DFT results

compound; symmetry; case; functional; remark; result; lab value
AuIn2; Fm-3m, #225; -1.6% [111] uniaxial strain; HISS; -; computed band-gap energy 0.00 eV; unstrained AuIn2 (Fm-3m): band gap 0 eV (a metal, no gap)
Cd2HgSe3; Cc; +0.75% biaxial strain in the (001) plane; DFT (PBEsol); -; min. optical phonon freq. at Γ (imag. as negative) 25.49 cm⁻¹; -
Ca2Cd2ZnTe5; R3m, #160; -; r2SCAN meta-GGA; without LO-TO splitting; highest Γ-point phonon frequency 232 cm⁻¹; -
HfSnS4; C2/c; -; rVV10; -; computed lowest direct band-gap energy E_dir 0.582 eV; -
Cu2Al2SeSTe2; C2, #5; -1.5% [010] uniaxial strain; HSE06 hybrid DFT; -; computed lowest direct band-gap energy E_dir 1.817 eV; -
Mo3Au2; I4/mmm, #139; -; mBEEF; -; mean atomic volume 16.0 Å³/atom; -
CdHgZn6S8; P3m1, #156; -; Stillinger-Weber (force field); -; "elastic stiffness c44 24.23 GPa; Voigt-Reuss-Hill Poisson ratio ν_VRH 0.344; longitudinal sound speed in the polycrystalline material 5.038 km s⁻¹; transverse acoustic velocity vT in polycrystalline form 2.459 km s⁻¹; Debye temperature from elastic wave velocities 298.1 K"; -
Ba3Sb2O8; R-3m; +2.4% biaxial strain in the (0001) plane; PET-OMat-S (machine-learned potential); -; mean atomic volume 18.9 Å³/atom; -
ZrPtRuZn; F-43m; -; PET-OMat-S (machine-learned potential); -; "longitudinal sound speed in the polycrystalline material 4.761 km s⁻¹; transverse acoustic velocity vT in polycrystalline form 2.389 km s⁻¹; Debye temperature from elastic wave velocities 316.2 K"; -
ordered Mg0.5Hg0.5O; R-3m, #166; -; MACE-MPA-0 (machine-learned potential); -; "shear modulus (VRH average) 29.75 GPa; Young's modulus E in the Hill approximation 80.15 GPa; elastic stiffness c11 127.8 GPa; elastic stiffness c12 39.74 GPa; elastic stiffness c13 45.19 GPa; elastic stiffness c33 341.6 GPa"; -
ordered Cs1.5Rb0.5Te; P-4m2, #115; -; HSE06 hybrid DFT; -; computed band-gap energy 2.51 eV; -
kagome iron germanide; -; -; DFT (PBEsol); -; min. optical phonon freq. at Γ (imag. as negative) 126.6 cm⁻¹; -
InAlSe3; Cc; -; r2SCAN meta-GGA; -; mean atomic volume 27.7 Å³/atom; -
NbV4Ge; Cmmm, #65; -; r2SCAN meta-GGA; -; avg. distance from Nb to its 8 NNs 2.653 angstrom; -
Mg2Zn3S3Te2; R3m; +2% uniaxial strain along [1-100], other dimensions held; DFT (PBEsol); -; min. optical phonon freq. at Γ (imag. as negative) 27.68 cm⁻¹; -
SrLa2S2F4; I4/mmm, #139; (001) plane strained biaxially by -0.5%; PET-MAD-S 1.6 (machine-learned potential); -; "total energy per atom referenced to zero strain 0.414 meV/atom; average in-plane stress (tensile positive) -0.742 GPa"; -